Crystal, Symmetry, System, Theory, Remark, Net moment [μB/atom], measured
Ti4Co3Cu, #47, +4.5% [100]/[010] shear strain, DFT-LDA, -, 0.0, -
Mn6InGaC2, #225, uniaxially strained by -1% along [001], DFT (PBEsol), -, 0.8, -
CuRuCo4Ni4, #10, -, PBEsol+SOC, -, 0.9, -
Ba2IrZnO6, Fm-3m, +2% biaxial strain in the (001) plane, DFT-LDA, not the ground state, 0.2, -
FeRh2In, #123, -, N12, -, 1.0, -
CsRb3Cu2O4, #38, -, BEEF-vdW, -, 0.2, -
MnAl, #221, +0.8% (110) biaxial strain, DFT (PBEsol), -, 0.9, -
Fe2CoGe, #123, -1% (100) biaxial strain, DFT (PBEsol), -, 1.3, "unstrained Fe2CoGe (F-43m): saturation moment per atom = 1.35 μB (polycrystal, 5 K, SQUID magnetometry at 5 T)"